Computed values

Task: estimate the mBEEF result for orthorhombic ordered CdS0.25Se0.5Te0.25 (Pmm2).
Answer: theoretical energy gap 1.09 eV

Task: estimate the HSE06 result for hexagonal ScPdP (P-62m).
Answer: theoretical energy gap 0.00 eV

Q: What does PBEsol give for Cd3ZnSe4 (Amm2) (+2.4% shear strain between [010] and [100])?
A: The theoretical energy gap is 0.51 eV.

Task: estimate the HSE12 result for trigonal ordered Sn0.75Ge0.25S0.5Se1.5 (P3m1).
Answer: theoretical energy gap 0.85 eV

When Cd0.25Zn0.75O (alloy, P63mc) is measured, the band gap is 2.46 eV (film, near-band-edge luminescence).
Task: estimate the HSE06 result for rhombohedral ordered Cd0.25Zn0.75O (R-3m).
Answer: theoretical energy gap 1.89 eV

In the lab, unstrained Si (4-layer polytype, P63/mmc) shows a band gap of 1.2 eV (optical transmission).
Q: What does HSE06 give for hexagonal diamond Si (P63/mmc) (biaxially strained by +0.75% in the (0001) plane)?
A: The theoretical energy gap is 0.99 eV.

Task: estimate the GW (G0W0@r2SCAN) result for NiRe2O8 (P-3m1) (+2% biaxial strain in the (0001) plane).
Answer: theoretical energy gap 4.95 eV

When Ta3Au (A15, Pm-3n) is measured, the band gap is 0 eV (a metal, no gap).
Q: What does optB88-vdW give for tetragonal Ta3Au (P4/mmm)?
A: The theoretical energy gap is 0.00 eV.

Task: estimate the DD-r2SCANH result for tetragonal Cs2GeClBr5 (I4mm).
Answer: theoretical energy gap 3.72 eV

Q: What does mBEEF give for CaFAt (P4/nmm)?
A: The theoretical energy gap is 4.00 eV.

Task: estimate the PBEsol+DMFT result for cubic NiIn4 (Pm-3m).
Answer: theoretical energy gap 0.00 eV

Task: estimate the HSE06 result for orthorhombic Sr5CaGeO8 (Immm).
Answer: theoretical energy gap 3.29 eV

Task: estimate the HSE06 result for cubic ScAlF6 (Fm-3m).
Answer: theoretical energy gap 9.20 eV

Q: What does HSE06 give for orthorhombic KTlInTaSe4 (I222)?
A: The theoretical energy gap is 2.42 eV.

Q: What does LDA give for trigonal Rh3PtGa2 (P-3m1)?
A: The theoretical energy gap is 0.00 eV.

Task: estimate the HSE06+D3(BJ) result for trigonal Sn2PtS3Se3 (P3m1) (uniaxially strained by -1.2% along [0001]).
Answer: theoretical energy gap 0.71 eV